DFT results

Experimentally, unstrained Si2N2O (Cmc21) has a volume of 11.82 Å³/atom (diffraction). DFT-LDA predicts that sinoite (Si2N2O) ([100] axis strained uniaxially by -2%) has a volume per atom of 11.7 A^3/atom.
GGA-PBE predicts that Nb2AsP (space group Pc) (+0.5% uniaxial strain along [010]) has a maximum first-shell P–neighbour separation r_max of 2.617 Å and a mean transverse strain ε_trans of -0.126 %.
GGA-PBEsol gives tetragonal Ca2TiSnO6 (space group I4/m) a computed minimum direct band gap of 3.153 eV.
PET-OMAD-S (machine-learned potential) gives columbite TiO2 ((001) in-plane biaxial strain of -1.5%, no out-of-plane cell relaxation) a strain-induced change in total energy of 7.148 meV atom⁻¹ and an avg. in-plane stress (+ = tension) of -7.810 GPa.
Experimentally, CdS (F-43m) has a volume of 24.81 Å³/atom (diffraction). PET-OMAD-S (machine-learned potential) gives hexagonal CdS (space group P63/mmc) a volume per atom of 20.0 A^3/atom.
In the lab, W0.5Mo0.5SSe (alloy, P63/mmc) shows an optical gap of 1.74 eV (nanostructure, UV-Vis absorbance). PBE+D3(BJ) predicts that hexagonal ordered W0.5Mo0.5SSe (space group P-6m2) ((0001) in-plane biaxial strain of -1%) has a computed minimum direct band gap of 1.329 eV.
In the lab, BiFeO3 (R3c) shows an ordered moment of 3.9 μB (for Fe, give or take 0.2, including the spin that spreads onto neighbouring oxygen, at 5 K, by inelastic neutron scattering, on a single crystal). r²SCAN gives rhombohedral BiFeO3 (space group R3c) a maximum local spin moment of 3.758 Bohr magnetons.
PET-OMat-S+D3(BJ) (machine-learned potential) gives γ-InSe (space group R3m) a volume per atom of 29.3 A^3/atom.